{"compound": "LiNiPO4", "space_group": "Cc", "method": "r²SCAN+U", "largest atomic magnetic moment [Bohr magnetons]": 1.69, "magnetization [T]": 0.00, "energy advantage of parallel spin alignment over the best alternative arrangement [meV per magnetic atom]": -4.7, "experimental value": "LiNiPO4 (olivine, Pnma): ordered moment = 2.2 μB (for Ni)"}
{"compound": "Cr2Si5O12", "space_group": "Cmmm", "method": "r²SCAN+U", "largest atomic magnetic moment [Bohr magnetons]": 2.92, "magnetization [T]": 0.00, "energy advantage of parallel spin alignment over the best alternative arrangement [meV per magnetic atom]": -167}
{"compound": "BaCuO2", "space_group": "C2", "method": "HSE06+D3", "largest atomic magnetic moment [Bohr magnetons]": 0.64, "magnetization [T]": 0.00}
{"compound": "Al2BMn2Y", "space_group": "P4/mmm", "method": "r2SCAN", "remark": "the magnetic order is undecided", "largest atomic magnetic moment [Bohr magnetons]": 1.77, "magnetization [T]": 0.00, "spin polarization ratio at the Fermi energy (absolute value) [%]": 0.00, "energy advantage of parallel spin alignment over the best alternative arrangement [meV per magnetic atom]": -3}
{"compound": "CrMn2S6Sb", "space_group": "Imma", "method": "r²SCAN+rVV10", "remark": "the magnetic order is undecided", "largest atomic magnetic moment [Bohr magnetons]": 4.08, "magnetization [T]": 0.39, "spin polarization ratio at the Fermi energy (absolute value) [%]": 70, "energy advantage of parallel spin alignment over the best alternative arrangement [meV per magnetic atom]": -12}
{"compound": "MgN4Nb2", "space_group": "P3", "method": "r²SCAN+rVV10", "remark": "the magnetic order is undecided", "largest atomic magnetic moment [Bohr magnetons]": 0.11, "magnetization [T]": 0.01, "spin polarization ratio at the Fermi energy (absolute value) [%]": 3, "energy advantage of parallel spin alignment over the best alternative arrangement [meV per magnetic atom]": 4}
{"compound": "HoMnPS", "space_group": "P-1", "method": "r²SCAN+rVV10", "remark": "4f moments left out", "largest atomic magnetic moment [Bohr magnetons]": 4.05, "magnetization [T]": 0.00, "spin polarization ratio at the Fermi energy (absolute value) [%]": 0.00, "energy advantage of parallel spin alignment over the best alternative arrangement [meV per magnetic atom]": -157}
{"compound": "CeLiO2", "space_group": "P4/mmm", "method": "r2SCAN", "largest atomic magnetic moment [Bohr magnetons]": 0.76, "magnetization [T]": 0.00, "spin polarization ratio at the Fermi energy (absolute value) [%]": 0.00, "energy advantage of parallel spin alignment over the best alternative arrangement [meV per magnetic atom]": -5}
{"compound": "Cu3CdO4", "space_group": "Pm-3n", "method": "r²SCAN+U", "largest atomic magnetic moment [Bohr magnetons]": 0.60, "magnetization [T]": 0.00, "energy advantage of parallel spin alignment over the best alternative arrangement [meV per magnetic atom]": -70}
{"compound": "CoCrErSi2", "space_group": "Cmme", "method": "r2SCAN", "remark": "4f moments left out; the magnetic order is undecided", "largest atomic magnetic moment [Bohr magnetons]": 2.75, "magnetization [T]": 0.05, "spin polarization ratio at the Fermi energy (absolute value) [%]": 24, "energy advantage of parallel spin alignment over the best alternative arrangement [meV per magnetic atom]": -82}
{"compound": "Co15Lu2Ru2", "space_group": "R-3m", "method": "PBEsol", "largest atomic magnetic moment [Bohr magnetons]": 1.61, "magnetization [T]": 1.15, "spin polarization ratio at the Fermi energy (absolute value) [%]": 44, "energy advantage of parallel spin alignment over the best alternative arrangement [meV per magnetic atom]": 74}
{"compound": "CrGaGeS5", "space_group": "P-1", "method": "r²SCAN+rVV10", "remark": "the magnetic order is undecided", "largest atomic magnetic moment [Bohr magnetons]": 2.73, "magnetization [T]": 0.21, "energy advantage of parallel spin alignment over the best alternative arrangement [meV per magnetic atom]": 0.0}
{"compound": "CrNbRuSe6", "space_group": "R3m", "method": "r²SCAN+rVV10", "remark": "the magnetic order is undecided", "largest atomic magnetic moment [Bohr magnetons]": 2.70, "magnetization [T]": 0.00, "spin polarization ratio at the Fermi energy (absolute value) [%]": 0.00, "energy advantage of parallel spin alignment over the best alternative arrangement [meV per magnetic atom]": -1}
{"compound": "GeY4", "space_group": "P-1", "method": "r2SCAN", "largest atomic magnetic moment [Bohr magnetons]": 0.33, "magnetization [T]": 0.00, "spin polarization ratio at the Fermi energy (absolute value) [%]": 0.00, "energy advantage of parallel spin alignment over the best alternative arrangement [meV per magnetic atom]": -7}
{"compound": "Fe4LaSi2", "space_group": "P4_2/mnm", "method": "r2SCAN", "largest atomic magnetic moment [Bohr magnetons]": 2.67, "magnetization [T]": 1.05, "spin polarization ratio at the Fermi energy (absolute value) [%]": 32, "energy advantage of parallel spin alignment over the best alternative arrangement [meV per magnetic atom]": 30}
{"compound": "Be3HfMn2", "space_group": "P6/mmm", "method": "r2SCAN", "largest atomic magnetic moment [Bohr magnetons]": 2.97, "magnetization [T]": 0.00, "spin polarization ratio at the Fermi energy (absolute value) [%]": 0.00, "energy advantage of parallel spin alignment over the best alternative arrangement [meV per magnetic atom]": -106}
{"compound": "CoNi2Zn2P2S2", "space_group": "R3m", "method": "r²SCAN+rVV10", "remark": "the magnetic order is undecided", "largest atomic magnetic moment [Bohr magnetons]": 0.86, "magnetization [T]": 0.08, "spin polarization ratio at the Fermi energy (absolute value) [%]": 23, "energy advantage of parallel spin alignment over the best alternative arrangement [meV per magnetic atom]": 0.0}
{"compound": "Cr2RuS5", "space_group": "Cc", "method": "r²SCAN+rVV10", "remark": "the magnetic order is undecided", "largest atomic magnetic moment [Bohr magnetons]": 3.09, "magnetization [T]": 0.54, "spin polarization ratio at the Fermi energy (absolute value) [%]": 100, "energy advantage of parallel spin alignment over the best alternative arrangement [meV per magnetic atom]": 1}
{"compound": "Fe2SnGe", "space_group": "P3m1", "method": "r2SCAN", "remark": "the magnetic order is undecided", "largest atomic magnetic moment [Bohr magnetons]": 2.68, "magnetization [T]": 0.51, "spin polarization ratio at the Fermi energy (absolute value) [%]": 7, "energy advantage of parallel spin alignment over the best alternative arrangement [meV per magnetic atom]": -4}
{"compound": "RuSiTi2", "space_group": "P31m", "method": "r2SCAN", "largest atomic magnetic moment [Bohr magnetons]": 0.29, "magnetization [T]": 0.00, "spin polarization ratio at the Fermi energy (absolute value) [%]": 2}
{"compound": "Ge5Mn3Zn2", "space_group": "Cmcm", "method": "r2SCAN", "remark": "the magnetic order is undecided", "largest atomic magnetic moment [Bohr magnetons]": 3.84, "magnetization [T]": 0.44, "spin polarization ratio at the Fermi energy (absolute value) [%]": 5, "energy advantage of parallel spin alignment over the best alternative arrangement [meV per magnetic atom]": -1}
{"compound": "GeMn3Ta2", "space_group": "P6_3/mmc", "method": "r2SCAN", "largest atomic magnetic moment [Bohr magnetons]": 2.18, "magnetization [T]": 0.00, "spin polarization ratio at the Fermi energy (absolute value) [%]": 0.00, "energy advantage of parallel spin alignment over the best alternative arrangement [meV per magnetic atom]": -37.7}
{"compound": "CrFeGe", "space_group": "Pbcm", "method": "r2SCAN", "largest atomic magnetic moment [Bohr magnetons]": 2.93, "magnetization [T]": 0.00, "spin polarization ratio at the Fermi energy (absolute value) [%]": 0.00, "energy advantage of parallel spin alignment over the best alternative arrangement [meV per magnetic atom]": -42}
{"compound": "Fe6GaH", "space_group": "R-3", "method": "PBEsol", "largest atomic magnetic moment [Bohr magnetons]": 1.92, "magnetization [T]": 1.81, "spin polarization ratio at the Fermi energy (absolute value) [%]": 17, "energy advantage of parallel spin alignment over the best alternative arrangement [meV per magnetic atom]": 7}
{"compound": "Sc2Te5V", "space_group": "C2/m", "method": "r²SCAN+rVV10", "largest atomic magnetic moment [Bohr magnetons]": 2.44, "magnetization [T]": 0.00, "energy advantage of parallel spin alignment over the best alternative arrangement [meV per magnetic atom]": -44}
{"compound": "AlCo2LaO5", "space_group": "P1", "method": "r²SCAN+U", "largest atomic magnetic moment [Bohr magnetons]": 2.59, "magnetization [T]": 0.10, "energy advantage of parallel spin alignment over the best alternative arrangement [meV per magnetic atom]": -48}
{"compound": "Ba8Cr4Ge2Hf5O20Sc2V2", "space_group": "P4/mmm", "method": "r2SCAN", "remark": "the magnetic order is undecided", "largest atomic magnetic moment [Bohr magnetons]": 2.52, "magnetization [T]": 0.11, "spin polarization ratio at the Fermi energy (absolute value) [%]": 26}
{"compound": "Ba2CoCuN2", "space_group": "P2_1/m", "method": "r2SCAN", "largest atomic magnetic moment [Bohr magnetons]": 1.46, "magnetization [T]": 0.00, "energy advantage of parallel spin alignment over the best alternative arrangement [meV per magnetic atom]": -6}
{"compound": "C2Mn10N3", "space_group": "I4_1md", "method": "r²SCAN+rVV10", "largest atomic magnetic moment [Bohr magnetons]": 3.27, "magnetization [T]": 0.26, "spin polarization ratio at the Fermi energy (absolute value) [%]": 5, "energy advantage of parallel spin alignment over the best alternative arrangement [meV per magnetic atom]": -107.1}
{"compound": "FeTaO4", "space_group": "Cm", "method": "r2SCAN", "largest atomic magnetic moment [Bohr magnetons]": 3.66, "magnetization [T]": 0.00, "energy advantage of parallel spin alignment over the best alternative arrangement [meV per magnetic atom]": -319, "experimental value": "FeTaO4 (P42/mnm): ordered moment = 2.96 μB (for Fe, 77 K)"}
{"compound": "Ba2H3LaO6Ti3", "space_group": "P4/mmm", "method": "r2SCAN", "largest atomic magnetic moment [Bohr magnetons]": 0.72, "magnetization [T]": 0.00, "spin polarization ratio at the Fermi energy (absolute value) [%]": 0.00, "energy advantage of parallel spin alignment over the best alternative arrangement [meV per magnetic atom]": -28}
{"compound": "colquiriite-type CaF6FeLi", "method": "HSE06", "largest atomic magnetic moment [Bohr magnetons]": 4.13, "magnetization [T]": 0.00, "energy advantage of parallel spin alignment over the best alternative arrangement [meV per magnetic atom]": 0.0}